C16 FeZr2: calculated and measured properties

Lattice constant a: calculated: r²SCAN 6.224 Å; PBEsol 6.177 Å | expt.: 6.369 Å (powder X-ray diffraction); 6.385 Å (diffraction)
Debye temperature: calculated: PBEsol 267.7 K; r²SCAN 207 K; PET-OMAD-S (machine-learned potential) 237.3 K | expt.: 261 K (polycrystal, calorimetric, relaxation calorimetry)
Band gap: calculated: r²SCAN 0.00 eV; PBEsol+DMFT 0.00 eV; rev-vdW-DF2 0.00 eV; LAK 0.00 eV; LDA 0.00 eV; PBE 0.00 eV; HISS 0.00 eV; WC 0.00 eV; HSE06 0.00 eV; optB86b-vdW+SOC 0.00 eV; AM05 0.00 eV; SCAN 0.00 eV; vdW-DF3-opt2 0.00 eV; PBEsol 0.00 eV | expt.: 0 eV (a metal, no gap)
Lattice constant c: calculated: PBEsol 5.649 Å; r²SCAN 5.748 Å | expt.: 5.596 Å (diffraction); 5.591 Å (powder X-ray diffraction)
Volume: calculated: PET-OMAD-S (machine-learned potential) 17.94 Å³/atom; PBEsol 17.96 Å³/atom; MACE-MPA-0 (machine-learned potential) 18.54 Å³/atom; MS2 18.37 Å³/atom; LDA 17.46 Å³/atom; PBE 18.69 Å³/atom; PET-OMat-S (machine-learned potential) 18.73 Å³/atom; r²SCAN 18.57 Å³/atom; SevenNet-0 (machine-learned potential) 18.81 Å³/atom; HSE06 18.46 Å³/atom; HISS 18.57 Å³/atom; vdW-DF3-opt2 18.21 Å³/atom | expt.: 19.01 Å³/atom (diffraction)